formula; symmetry; method; result; experiment
Ag2AlBSe4; I-4; r2SCAN, of the electrons alone, at long wavelengths; "double refraction 0.091; real part of the refractive index 2.650"; -
BF7S; P213; r2SCAN+rVV10; atomic volume 13 Å3/atom; BF7S (Pnma): volume 13.77 Å³/atom (diffraction)